First-principles data

1. ZrWMo in I4mm: r2SCAN density of states within about 0.2 eV of the Fermi energy 0.677 states/eV per atom, average Fermi velocity 5.081 10⁵ m/s, Drude ħω_p (rms average over x, y and z) 5.816 eV, Drude plasma frequency for light polarized in the basal plane 6.389 eV, unscreened plasma frequency along c 4.453 eV, ⟨ρλ⟩ (orientational average) 8.925 10⁻¹⁶ Ω m²
2. rhombohedral Cd3MgSTe3 in R3m: HSE06 heat of formation -0.72 eV per atom
3. rhombohedral ZnFr4AsP in R3m: DSH calculated electronic band gap 1.39 eV
4. AlB2-type MgB2 in P6/mmm: vdW-DF3-opt2 density of states within about 0.2 eV of the Fermi energy 0.233 states/eV per atom, average Fermi velocity 8.404 10⁵ m/s
5. rhombohedral Ti2ZrSe6 in R-3, +3% (0001) biaxial strain: rVV10 density of states within about 0.2 eV of the Fermi energy 0.342 states/eV per atom, strain energy 14.40 meV/atom, average in-plane stress (tensile positive) 3.210 GPa
6. orthorhombic GaAl2Ag3Sc3Li3 in Imm2, -1% (001) biaxial strain: r2SCAN distance from Ga to its farthest first-shell neighbor 2.808 Å, ε⊥ (normal to the (001) plane) 1.121 %
7. orthorhombic GaTi5 in Cmmm, uniaxially strained by +3% along [001]: HISS density of states within about 0.2 eV of the Fermi energy 0.867 states/eV per atom
8. trigonal Zn4Cd2S3Se3 in P3m1: Stillinger-Weber (force field) bulk elastic modulus 72 GPa
9. paramontroseite VO2: r2SCAN distance from V to its farthest first-shell neighbor 2.085 Å
10. tetragonal ZnLiPt in I4mm: PBEsol V/N 13.0 Å³/atom
11. tetragonal CaHN in I4mm: r2SCAN V/N 11.7 Å³/atom
12. tetragonal AgZn5 in P4/mmm: PBEsol (remark: without LO-TO splitting) top zone-centre optical mode 180 cm⁻¹
13. rhombohedral CdAgPdBa in R3m: MACE-MPA-0 (machine-learned potential) elastic stiffness constant C44 12.18 GPa, Poisson's ratio (Voigt–Reuss–Hill average) 0.300, speed of sound (longitudinal, polycrystalline) 2.885 km/s, shear sound speed (polycrystalline) 1.541 km/s, Debye characteristic temperature from elastic data 169.3 K
14. tetragonal WTi2 in I4/mmm: r2SCAN density of states within about 0.2 eV of the Fermi energy 1.592 states/eV per atom, average Fermi velocity 2.805 10⁵ m/s
15. MnFeSe2 in P-4m2: N12-SX calculated electronic band gap 0.00 eV
16. tetragonal NiPd5 in P4/mmm: HISS calculated electronic band gap 0.00 eV
17. corundum-type V2O3 in R-3c: r2SCAN+D3(BJ)-ATM density of states within about 0.4 eV of the Fermi energy 0.485 states/eV per atom, spin polarization near EF 99.04 %, maximum local spin moment 1.656 μB [measured: ordered moment = 1.2 μB (for V)]
18. hexagonal YSeF in P63mc: r2SCAN density 4.940 g/cm^3, mean nearest-neighbor separation 2.525 Å, lattice constant a 4.008 Å, c lattice constant 9.031 Å, mean distance between the yttrium site and the 3 closest atoms 2.368 Å
19. tetragonal Cu5Ag in P4/mmm, at 20 GPa: r2SCAN+D3(BJ) calculated electronic band gap 0.00 eV
20. tetragonal ScRbO2 in P4/nmm: LAK heat of formation -2.98 eV per atom
21. monoclinic Al6WMoTi4 in C2/m, [010] axis strained by +1.6%, remaining dimensions unchanged: EAM (force field) strain energy 1.106 meV/atom, axial stress under uniaxial loading (tensile positive) 1.291 GPa
22. tetragonal Zn2Au3Ta in P4/mmm: PBEsol electrical resistivity at 300 K 11.1 micro-ohm cm
23. orthorhombic NiMo3 in Cmmm: r2SCAN λ 0.666, 300 K electron mean free path 5.322 nm
24. trigonal Zn3HgS3Se in P3m1: PBEsol elastic stiffness constant C13 45.58 GPa, elastic stiffness constant C33 129.3 GPa, elastic stiffness constant C44 23.27 GPa, Poisson's ratio (Voigt–Reuss–Hill average) 0.329, speed of sound (longitudinal, polycrystalline) 4.337 km/s, shear sound speed (polycrystalline) 2.192 km/s
25. orthorhombic InZnSrGe2 in Imm2: PET-OMAD-S (machine-learned potential) lowest ω_opt(Γ) (< 0 if imaginary) 47.50 cm⁻¹
26. MoAlO4 in Cmmm: MS0 density of states within about 0.2 eV of the Fermi energy 0.153 states/eV per atom
27. monoclinic Cd5MgS6 in Cm, -1.2% (010) biaxial strain: r2SCAN calculated direct gap Eg,dir 1.880 eV
28. tetragonal Ru2TiY in P4/mmm: LDA (remark: without LO-TO splitting) top zone-centre optical mode 311 cm⁻¹
29. HfSiO4 in I41/amd, at 15 GPa: WC V/N 10.1 Å³/atom [measured: HfSiO4 (I41/amd) at ambient pressure: volume = 10.73 Å³/atom (diffraction)]
30. LaRhH6 in R-3m: LDA harmonic mean of the directional hole effective masses 0.384 mₑ
31. Pt2CuIn in I4/mmm: r2SCAN density 15.31 g/cm^3, mean nearest-neighbor separation 2.759 Å, lattice constant a 4.065 Å, c lattice constant 7.462 Å, mean distance between the indium site and the 12 closest atoms 2.797 Å
32. monoclinic Li3AsSe3S in Cm: evGW@r2SCAN calculated electronic band gap 3.72 eV